First-principles data

Zr3GeC [Cmcm], (011) surface; r2SCAN; surface energy: 1.92 J/m²
ordered W0.8Mo0.2 [No. 166]; r2SCAN; shear modulus G: 156 GPa; Young's modulus: 401 GPa
Nb3Mo13 [Pm-3m]; r2SCAN; root-mean-square band velocity at EF: 7.75 10⁵ m/s; a-axis plasma energy ħω_p: 6.79 eV; plasma frequency along the b axis: 6.79 eV; c-axis plasma energy ħω_p: 6.79 eV
(11-20) AlCdSbTe surface [No. 160]; r2SCAN (remark: on (11−20), next to Al and Sb); kinetic barrier to dissociative adsorption of H2 gas with the r2SCAN meta-GGA: 0.989 eV; r2SCAN dissociative adsorption energy of H2 (adjacent fragments): 0.23 eV; r2SCAN saddle-point energy for H2 dissociation: 0.99 eV
Zr2Fe3Ni4 [C2/m]; r2SCAN; enthalpy of formation: -0.25 eV/atom
HfHoGe [No. 129]; r2SCAN; cell volume per atom: 22.4 Å^3/atom
GaMg2PN4 [No. 31]; r2SCAN (remark: no self-trapped carrier was found); self-trapping energy of the electron polaron: 0.00 eV
Y3LaO6 [No. 206]; PBEsol; shear modulus G: 58 GPa; Young's modulus: 153 GPa
Ga2Pd6Ca3 [No. 229]; r2SCAN; K0: 87 GPa
Sn5Rh3Tb2 [No. 36]; r2SCAN (remark: 4f moments left out); magnetization M: 0.00 μB/atom
Ga4CdRh5 [No. 123]; r2SCAN; magnetization M: 0.00 μB/atom
B20 AlPt, pH: 7; a Pourbaix diagram (r2SCAN, with tabulated energies of ions and oxides); aqueous decomposition free energy ΔG_pbx at 1.23 V and pH 7: 3.47 eV/atom; fraction of atoms, not counting oxygen and hydrogen, that pass into solution or the gas phase at pH 7 and a potential of 1.23 V: 0.00 %; V(O-containing solid products)/V(parent) at pH 7, E = 1.23 V: 2.7
CaCo2P2 [I4/mmm], no spin; r2SCAN+rVV10; crystallographic density Dx: 5.38 g/cm3; atomization energy per atom: 4.69 eV/atom; density of states at the Fermi level: 0.856 per eV per atom
(10-1) SnGaMg5 surface [No. 12]; r2SCAN (remark: on (10−1), next to Mg); r2SCAN dissociative adsorption energy of H2 (adjacent fragments): -0.27 eV
(310) Ga2Ag9Sr surface [No. 141]; r2SCAN; surface energy: 0.87 J/m²
jadeite (NaAlSi2O6) [C2/c]; HSE06; computed minimum direct band gap: 7.50 eV
(10-12) MoScSi surface [No. 189]; r2SCAN; surface energy: 2.05 J/m²
(10-11) IrTa8 surface [No. 148]; r2SCAN; surface energy: 2.95 J/m²
(010) TaBiO4 surface [No. 52]; r2SCAN; surface energy: 0.73 J/m²
Ni2CuIn [I4/mmm]; r2SCAN; cell volume per atom: 12.9 Å^3/atom
defect chalcopyrite Ga2CdS4 [No. 82]; the study of doping limits (r2SCAN+rVV10, against HSE06's band edges); n-type doping limit below the CBM: 0.34 eV; lowest Fermi level attainable by p-type doping, referenced to the VBM: 1.02 eV
Sn8Cd7TaSb8As8 [No. 1]; r2SCAN+rVV10; magnetization M: 0.00 μB/atom
Pt2FeTa [No. 139]; r2SCAN; shear modulus G: 118 GPa; Young's modulus: 306 GPa
Sc3Ba4O10 [No. 139]; r2SCAN; enthalpy of formation: -3.03 eV/atom